First-principles data

crystal & symmetry & system & theory & remark & result & experiment \\
\hline
LaYSc$_2$O$_6$ & P$\bar{3}$m1 & - & MACE-MPA-0 (machine-learned potential) & - & bulk elastic modulus 142 GPa & - \\
ordered W$_{0.5}$Mo$_{0.5}$Se$_2$ & C2/m & - & CHGNet 0.3.0+D3(BJ) (machine-learned potential) & - & volume per atom 19.9 Å^3/atom & - \\
CeLaZn4 & Imm2 & +1.5% biaxial strain in the (001) plane, other dimensions held & PBEsol & doubtful & density of states N(E) averaged over approximately E$_F$ ± 0.2 eV 1.641 states/eV per atom; DOS spin polarization near E$_F$ 38.34 % & - \\
ordered In$_{0.75}$Ga$_{0.25}$Se & Cm & +3.6% uniaxial strain along [010], other dimensions held & PBE+D3(BJ) & - & softest optical mode frequency at q = 0 (negative if unstable) 40.56 cm-1 & - \\
Mo$_5$As$_4$ & I4/m & +1.12% shear strain between [100] and [001] & PBEsol & - & mean nearest-neighbour distance 2.512 Å; minimum distance from Mo to its nearest neighbors 2.480 Å; first-shell Mo bond distance (max.) 2.795 Å & - \\
ZrPtSe4 & P2/c & -0.5% biaxial strain in the (100) plane & HSE06@PBE & - & calculated bandgap 0.89 eV & - \\
NaZnSb & P4/nmm & - & PET-OMAD-S (machine-learned potential) & - & softest optical mode frequency at q = 0 (negative if unstable) 31.15 cm-1 & - \\
ZrSi5C5Sn & P3 & - & PBE & - & formation energy 0.29 eV/atom & - \\
HfLi & P$\bar{6}$m2 & - & PBEsol & - & density of states N(E) averaged over approximately E$_F$ ± 0.2 eV 1.072 states/eV per atom; avg. Fermi velocity v$_F$ 3.650 10⁵ m/s & - \\
LiPtF6 & R-3 & +1% uniaxial strain along [0001] & PBE & - & lattice constant c 13.81 Å; mass density 4.949 g/cc; mean nearest-neighbour distance 1.939 Å; minimum distance from Li to its nearest neighbors 2.050 Å; first-shell Li bond distance (max.) 2.050 Å; average strain perpendicular to the loading direction -0.402 % & unstrained LiPtF6 (R-3): c = 13.592 Å (single crystal, 100 K, single-crystal X-ray diffraction) \\
Sb$_2$SeTe$_2$ & - & ultrathin sheet, -1% biaxial strain in its plane & PBEsol & doubtful & conduction band minimum below the vacuum level 4.49 eV & - \\
L12 Ni$_3$Fe & Pm$\bar{3}$m & - & LDA & - & bulk elastic modulus 269 GPa & - \\
Mo4S3Te5 & Cm & -2.25% uniaxial strain along [100] & HSE06@PBE & doubtful & calculated lowest direct bandgap 0.731 eV & - \\
LaScBiAlO$_6$ & R3 & -3.6% uniaxial strain along [1-100] & HSEsol & - & calculated bandgap 3.47 eV & - \\
Li5Cr4MnO10 & R-3m & - & r2SCAN & - & largest local magnetic moment (spin contribution) 3.820 μ_B & - \\
Cd2AsBr & P3m1 & on the lattice of Cd2AsI & B3LYP & - & calculated lowest direct bandgap 0.531 eV & - \\